Computed values

At the BEEF-vdW level, glaserite-type K3YV2O8 (at the lattice parameters of K3ScV2O8) shows a computed bandgap energy of 3.30 eV.
At the HSEsol level, Sn2PbGe3Te6 (P1) shows a computed bandgap energy of 0.61 eV.
At the PBEsol+DMFT level, YCoGa5 (P4/mmm) shows a computed bandgap energy of 0.00 eV. Measurements on YCoGa5 (P4/mmm) find a band gap of 0 eV (a metal, no gap).
At the HSEsol level, CaZn3SeTe3 (R3m) (+1.6% biaxial strain in (0001), no Poisson relaxation) shows a computed bandgap energy of 1.97 eV.
At the GW (G0W0 from PBE) level, hydrogen bromide phase III (Cmc21) (at 1 gigapascals) shows a computed bandgap energy of 7.14 eV.
At the HSE06 level, Ca2Al2In (Immm) (at the lattice parameters of Ca2Zn2In) shows a computed bandgap energy of 0.00 eV.
At the HSE06 level, RbK2TlBr4 (P2/m) (at the lattice parameters of RbK2TlCl4) shows a computed bandgap energy of 4.58 eV.
At the HSE06 level, YSc3Al4Pb4 (Cm) shows a computed bandgap energy of 0.00 eV.